{"compound": "ordered Zr0.5Ti0.5S2", "space_group": "#166", "method": "optB88-vdW", "remark": "doubtful: it includes the strain energy of another functional's geometry", "formation energy [eV/atom]": -1.34}
{"compound": "Ni1 Ru3 Si8", "space_group": "#166", "method": "LAK", "remark": "doubtful: it includes the strain energy of another functional's geometry", "formation energy [eV/atom]": -0.18}
{"compound": "InGaAl2Se6", "space_group": "Cm", "method": "MS2", "remark": "doubtful: it includes the strain energy of another functional's geometry", "formation energy [eV/atom]": -0.69}
{"compound": "HfZr2Ta2N5", "space_group": "R-3m", "method": "rSCAN", "remark": "doubtful: it includes the strain energy of another functional's geometry", "formation energy [eV/atom]": -1.63}
{"compound": "Ag1 Co1 O2", "space_group": "#186", "method": "BLYP", "formation energy [eV/atom]": -0.84}
{"compound": "Hg1 Se1 Te1 Zn1", "space_group": "#156", "method": "PET-OMAD-S+D3(BJ) (machine-learned potential)", "formation energy [eV/atom]": -0.21}
{"compound": "Re2 Se1 Te7 W2", "space_group": "#6", "method": "rev-vdW-DF2", "formation energy [eV/atom]": -0.06}
{"compound": "Cd2 Mg1 O4 Zn1", "space_group": "#6", "method": "DFT (PBEsol)", "formation energy [eV/atom]": -1.55}
{"compound": "B1 Be2 Cs1 F2 O3", "space_group": "#155", "method": "DFT (PBE)", "formation energy [eV/atom]": -2.85}
{"compound": "Nb2 S5", "space_group": "#59", "method": "DFT (LDA)", "remark": "doubtful: it includes the strain energy of another functional's geometry", "formation energy [eV/atom]": -0.82}
{"compound": "Al5 As6 Ga1", "space_group": "#6", "method": "PET-OMAD-S (machine-learned potential)", "formation energy [eV/atom]": -0.41}
{"compound": "Al1 B5 N6", "space_group": "#187", "method": "PBE+D4", "remark": "doubtful: it includes the strain energy of another functional's geometry", "formation energy [eV/atom]": -0.81}
{"compound": "Co1 O6 Ti2 Zn1", "space_group": "#1", "method": "PBE+U", "formation energy [eV/atom]": -2.71}
{"compound": "Pt1 Se8 Sn1 V2", "space_group": "#156", "method": "rev-vdW-DF2", "formation energy [eV/atom]": -0.47}
{"compound": "zinc-blende ZnS", "space_group": "F-43m", "method": "DFT (PBEsol)", "formation energy [eV/atom]": -0.90, "measured": "formation enthalpy -206.1 kJ/mol"}
{"compound": "Bi1 Fe4 P1", "space_group": "#99", "method": "revPBE", "remark": "doubtful: it includes the strain energy of another functional's geometry", "formation energy [eV/atom]": 0.25}
{"compound": "SiSbI", "space_group": "P3m1", "method": "DFT (LDA)", "remark": "doubtful: it includes the strain energy of another functional's geometry", "formation energy [eV/atom]": -0.07}
{"compound": "LiTb4CrO8", "space_group": "Cmmm", "method": "PBE+U", "formation energy [eV/atom]": -3.36}
{"compound": "wurtzite MgO", "method": "rSCAN", "formation energy [eV/atom]": -2.95, "measured": "MgO (NaCl type, Fm-3m): formation enthalpy -601.7 kJ/mol (298 K)"}
{"compound": "C5 Hf1 Si4", "space_group": "#160", "method": "DFT (PBEsol)", "formation energy [eV/atom]": -0.14}
{"compound": "Al1 Co1", "space_group": "#194", "system": "in the ferromagnetic phase", "method": "DFT (PBEsol)", "formation energy [eV/atom]": -0.26, "measured": "Al1 Co1 (B2, Pm-3m): formation enthalpy -108.4 kJ/mol"}
{"compound": "As2 Si4 V3", "space_group": "#21", "method": "DFT (PBEsol)", "formation energy [eV/atom]": -0.42}
{"compound": "Al2 C1 Fe1 Hf3", "space_group": "#227", "method": "DFT (PBE)", "formation energy [eV/atom]": -0.59}
{"compound": "La2FeScO6", "space_group": "R-3", "method": "DFT (PBE)", "formation energy [eV/atom]": -2.91}